Calculated properties

## BaPtSb2 (space group P2/m)
DFT-LDA results
calculated Eg: 0.0 eV

## KTiF2BrCl (space group I4/mmm)
GGA-PBEsol results
magnetic moment: 0.2 μ_B/atom

## Nb2Ir3 (space group Immm)
AM05 results
average volume per atom: 15 A^3/atom

## NbN (space group I41md), +2.4% biaxial strain in the (001) plane
TASK results
calculated Eg: 0.7 eV
measured: unstrained NbN (Fm-3m): band gap = 0 eV (a metal, no gap)

## Mg2CdZn3Se6 (space group P3m1)
GGA-PBEsol results
enthalpy of formation: -0.8 eV/atom

## Al2B4N5P (space group R3)
HSE results
calculated Eg: 4.6 eV

## Ba2RuInO6 (space group Fm-3m), +1.5% biaxial strain in the (111) plane
SevenNet-0 (machine-learned potential) results
remark: not the ground state; without LO-TO splitting
highest phonon wavenumber at q = 0 (without LO–TO splitting): 682 cm-1

## MoRu2Si (space group P4/mmm)
r²SCAN results
remark: without LO-TO splitting
highest phonon wavenumber at q = 0 (without LO–TO splitting): 360 cm-1

## Mg3Y6Cu2Ni (space group Cmmm), +1% biaxial strain in the (010) plane
r2SCAN+rVV10 results
average volume per atom: 24 A^3/atom

## Y6Ge3Se2S (space group C2/m)
SevenNet-l3i5 (machine-learned potential) results
remark: without LO-TO splitting
highest phonon wavenumber at q = 0 (without LO–TO splitting): 195 cm-1

## FeCu3 (space group P4/mmm)
HSE results
calculated Eg: 0.0 eV

## V6C5 (space group C2/m), on the lattice of Nb6C5
r²SCAN results
remark: without LO-TO splitting
highest phonon wavenumber at q = 0 (without LO–TO splitting): 723 cm-1

## Li2InGaTe4 (space group I-4), at 8 GPa
HSEsol results
average volume per atom: 25 A^3/atom

## InGa6P7 (space group R3m), -2% biaxial strain in the (0001) plane
r²SCAN results
lowest zone-center optical phonon frequency (negative if imaginary): 41.48 cm-1

## KLu2NbO6 (space group R3)
GGA-PBEsol results
remark: without LO-TO splitting
highest phonon wavenumber at q = 0 (without LO–TO splitting): 689 cm-1

## Ce2N2S (space group P-3m1), on the lattice of Ce2N2Se
DD-RSH-CAM results
calculated Eg: 2.4 eV

## TiCoSb (space group P4/nmm)
HSE results
remark: without LO-TO splitting
highest phonon wavenumber at q = 0 (without LO–TO splitting): 280 cm-1
measured: TiCoSb (half-Heusler, F-43m): highest zone-centre phonon = 264 cm⁻¹ (300 K, Raman spectroscopy)

## KLiSnS2 (space group C2/m), at 1 GPa
HSE results
remark: without LO-TO splitting
highest phonon wavenumber at q = 0 (without LO–TO splitting): 468 cm-1

## MgBe2S3 (space group Cc)
GGA-PBEsol results
enthalpy of formation: -1.2 eV/atom

## 1T-TaS2, +1.2% biaxial strain in the (0001) plane
rVV10 results
average volume per atom: 20 A^3/atom
measured: unstrained TaS2 (Fmm2): volume = 35.06 Å³/atom (diffraction)

## LaScIn2O6 (space group R-3)
r2SCAN+rVV10 results
remark: doubtful: it includes the strain energy of another functional's geometry
enthalpy of formation: -2.8 eV/atom

## Ti4S3Se3Te2 (space group P3m1)
r2SCAN+rVV10 results
enthalpy of formation: -1.3 eV/atom

## Be5CdTe6 (space group P31m)
HISS+SOC results
calculated Eg: 2.7 eV

## CsTlIn2Cl4 (space group P2/m)
GGA-PBEsol results
Voigt–Reuss–Hill shear modulus: 6.45 GPa
Hill-averaged Young's modulus: 17.55 GPa
νH: 0.360
longitudinal wave speed cL in a polycrystal: 2.592 km s⁻¹
polycrystalline shear wave velocity: 1.213 km s⁻¹

## In3Ga2N4As (space group R3m)
HISS results
density of states N(E) averaged over approximately EF ± 0.2 eV: 0.048 states/eV per atom

## CoNi2In2 (space group P3m1)
r2SCAN+SOC results
density of states N(E) averaged over approximately EF ± 0.2 eV: 0.718 states/eV per atom
maximum site-projected spin moment: 1.642 Bohr magnetons
maximum absolute local orbital moment: 0.065 Bohr magnetons

## Pb4SnSe2Te3 (space group R3m), -1.5% biaxial strain in the (0001) plane
r²SCAN results
strain perpendicular to the (0001) plane: 1.551 %

## MgPd2Ga (space group Cmcm)
r²SCAN results
λep: 0.486
electronic mean free path at T = 300 K: 9.261 nm

## In3GaAs4 (space group P-4m2)
HISS results
calculated Eg: 0.8 eV
measured: In3GaAs4 (alloy, F-43m): band gap = 0.57 eV (13 K, photoluminescence)

## CdPbS2 (space group P4/mmm)
BLYP results
average volume per atom: 26 A^3/atom

## K3Y2LuTe6 (space group C2/m)
GGA-PBEsol results
static εr: 13

## W2N (space group Pnnm), on the lattice of Nb2N
optB88-vdW results
density of states N(E) averaged over approximately EF ± 0.2 eV: 0.574 states/eV per atom